crystal & space group & case & measured & method & remark & result \\
\hline
FeCl3 & - & sheet & - & DFT-LDA & - & net magnetic moment μ 0.00 Bohr magnetons per atom \\
Cl$_{4}$MgZn & C2/m & - & - & MACE-MPA-0+D3(BJ) (machine-learned potential) & - & B$_{0}$ 30 GPa \\
ScAlO$_{3}$ (scandium aluminate) & R3c & (0001) biaxial strain, ε$_{∥}$ = +3%, ε$_{⊥}$ = 0 & - & rigid-ion Morse (force field) & - & lowest q = 0 optical phonon frequency ν$_{opt}$ (minus sign if imaginary) 171.9 cm-1 \\
Ge$_{7}$Sn & P3m1 & - & - & GFN1-xTB (tight binding) & - & lowest q = 0 optical phonon frequency ν$_{opt}$ (minus sign if imaginary) 31.22 cm-1 \\
Ge$_{3}$Si$_{2}$Sn & C222 & +2% biaxial strain parallel to (001) & - & DFT (PBEsol) & - & a-axis length 5.844 Å; unit cell dimension b 17.52 Å; c-axis length 5.646 Å; mass density 4.514 g cm⁻³; mean NN distance 2.470 Å; d$_{min}$(Ge–first shell) 2.436 Å \\
pyrite-type ruthenium disulfide & - & +0.75% biaxial strain parallel to (001) & - & r2SCAN meta-GGA & - & energy difference ΔE with respect to the unstrained lattice 2.198 meV/atom; average of the two in-plane principal stresses (tension taken as positive) 3.370 GPa \\
wurtzite GaN & P63mc & -1.5% biaxial strain in the (11-20) plane & unstrained GaN (P63mc): highest zone-centre phonon 692 cm⁻¹ (300 K, inelastic x-ray scattering) & DFT (PBEsol) & without LO-TO splitting & highest Γ-point phonon frequency 701 cm-1 \\
LiH (lithium hydride) & Fm-3m & uniaxially strained by -3% along [110] & - & DFT (PBE) & - & energy difference ΔE with respect to the unstrained lattice 2.628 meV/atom; σ$_{uniaxial}$ (tensile > 0) -3.147 GPa \\
CoCu$_{4}$Ni & R-3m & - & - & MACE-MPA-0 (machine-learned potential) & - & average volume per atom 14.3 A^3/atom \\
ScTaO4 & Pnc2 & -1.6% uniaxial strain along [001] & - & MACE-MPA-0 (machine-learned potential) & without LO-TO splitting & highest Γ-point phonon frequency 829 cm-1 \\
GaInSe$_{2}$ & - & 2D form & - & r2SCAN meta-GGA & doubtful & valence band maximum below the vacuum level 6.09 eV \\
In$_{3}$P$_{2}$Sb & I-4m2 & - & In3P2Sb (alloy, F-43m): highest zone-centre phonon 295 cm⁻¹ (film, room-temperature Raman scattering) & PBE+D4 & without LO-TO splitting & highest Γ-point phonon frequency 302 cm-1 \\
GeN$_{4}$SiSn & Pm & - & - & rSCAN & - & m$_{e}$* 0.28 mₑ \\
wurtzite indium antimonide & P6$_{3}$mc & uniaxially strained by +1.2% along [11-20] & unstrained InSb (F-43m): volume 34.12 Å³/atom (diffraction) & PET-OMat-S (machine-learned potential) & - & average volume per atom 36.7 A^3/atom \\
PSbScTa & P-6m2 & uniaxially strained by -1.2% along [1-100] & - & DFT (PBEsol) & - & avg. transverse strain ε$_{T}$ 0.406 % \\
δ-tungsten mononitride & P-6m2 & - & WN (phase not stated): Young's modulus 390 GPa (single crystal) & MACE-MPA-0 (machine-learned potential) & - & Hill-averaged shear modulus G$_{H}$ 214.6 GPa; E$_{Hill}$ 563.4 GPa; elastic constant C$_{11}$ 801.6 GPa; elastic constant C$_{12}$ 428.8 GPa; elastic constant C$_{13}$ 266.1 GPa; elastic constant C$_{33}$ 980.0 GPa \\
PbTe$_{2}$Zn & Pmn2$_{1}$ & - & - & rev-vdW-DF2 & - & ΔH$_{f}$ -0.23 eV/atom \\
FeGe$_{2}$ (iron digermanide) & Fmmm & - & - & DFT (PBEsol) & - & longest Fe bond length in the first coordination shell 2.517 Å \\
AgBr$_{2}$K & P-3m1 & - & - & rSCAN & doubtful: it includes the strain energy of another functional's geometry & ΔH$_{f}$ -1.24 eV/atom \\
Fe$_{3}$Mn$_{3}$Sn$_{2}$ & P-6m2 & - & - & r2SCAN meta-GGA & doubtful: it includes the strain energy of another functional's geometry & ΔH$_{f}$ 0.15 eV/atom \\
ZrTiO$_{4}$ (zirconium titanate) & Cmmm & -1.6% biaxial strain parallel to (100) & unstrained ZrTiO4 (zirconium titanate, Zr/Ti disordered, Pbcn): highest zone-centre phonon 790 cm⁻¹ (powder, Raman spectroscopy) & DFT (PBEsol) & without LO-TO splitting & highest Γ-point phonon frequency 814 cm-1 \\
Al$_{2}$Se$_{2}$Te & R-3m & - & - & vdW-DF & - & density of states within about 0.2 eV of the Fermi energy 0.186 states/eV per atom \\
B2 AlCo & Pm-3m & - & bulk modulus 162 GPa (CsCl type) & r2SCAN meta-GGA & - & B$_{0}$ 200 GPa \\
GeIn$_{2}$O$_{7}$Si & Cm & - & - & DFT (PBEsol) & - & m$_{e}$* 0.29 mₑ \\
Mg2CdZnO4 & P4mm & - & - & DFT (PBE) & - & m$_{h}$* (harmonic average over directions) 0.727 mₑ; Hill-averaged shear modulus G$_{H}$ 51.15 GPa; E$_{Hill}$ 135.1 GPa; elastic constant C$_{11}$ 258.6 GPa; elastic constant C$_{12}$ 76.25 GPa; elastic constant C$_{13}$ 111.8 GPa \\
Cu2InAlSe4 & P-3m1 & +1.5% uniaxial strain along [11-20] & - & DFT (PBE) & - & a-axis length 3.951 Å; c-axis length 14.74 Å; mass density 4.826 g cm⁻³; mean NN distance 2.374 Å; d$_{min}$(Al–first shell) 2.616 Å; longest Al bond length in the first coordination shell 2.651 Å \\
Ti3NbSe8 & Pm-3m & at 4.5 GPa & - & DFT (PBEsol) & - & average volume per atom 19.6 A^3/atom \\
LaScO$_{3}$ (lanthanum scandate) & C2/m & - & - & DFT-LDA & doubtful & m$_{h}$* (harmonic average over directions) 1.698 mₑ \\
Ag$_{3}$Cu$_{3}$Sn$_{2}$ & Pm & - & - & PET-OMat-S (machine-learned potential) & without LO-TO splitting & highest Γ-point phonon frequency 175 cm-1 \\
otavite (cadmium carbonate) & - & - & - & GLLB-SC & - & calculated E$_{gap}$ 5.25 eV \\
MoN$_{2}$W & P3m1 & - & - & DFT-LDA & - & density of states within about 0.4 eV of the Fermi energy 0.382 states/eV per atom \\
CaFCl & P4/nmm & -1.5% biaxial strain in the (001) plane & - & r²SCAN+D3(BJ) & - & calculated E$_{gap}$ 6.23 eV \\